formula, symmetry, case, method, result, measured
Hf3WN6, #36, no spin, r2SCAN, ΔE_f -1.43 eV atom⁻¹, -
Ag7Zn7Fe3GaO3F27, #143, -, r2SCAN, magnetization M 0.00 μB per atom, -
TaPt2B, P4/nmm, -, r2SCAN, ΔE_f -0.40 eV atom⁻¹, -
TiGeMoO6, #7, -, r2SCAN+U, ΔE_f -2.39 eV atom⁻¹, -
anti-CdCl2-type Cs2O, -, -, r2SCAN, V/N 34.2 Å³/atom, volume = 33.10 Å³/atom (diffraction)
(01-15) BiTiOsO6 surface, #146, -, r2SCAN, specific surface energy 0.76 J/m², -
Sr4NiO5, Pmmm, -, r2SCAN+U, ΔE_f -2.63 eV atom⁻¹, -
Y2MgO4, P21/m, -, r2SCAN, V/N 12.5 Å³/atom, -
(210) CoRhAs surface, #62, -, PBEsol, vacuum work function 4.76 eV, -
YMn2Al2, #139, -, r2SCAN, D_calc 4.39 g cm⁻³; decomposition energy ΔE_d (compound minus competing phases) 88 meV per atom; cohesive energy E_c 3.84 eV atom⁻¹; Fermi-level density of states 0.52 per eV per atom, -
BaBe2(BO3)F3, #182, -, r2SCAN+rVV10, V/N 11.7 Å³/atom, "BaBe2(BO3)F3 (P63): volume = 11.75 Å³/atom (153 K, diffraction)"
Cs2TlInS4, C2, -, HSE06, calculated VBM–CBM gap 3.01 eV, -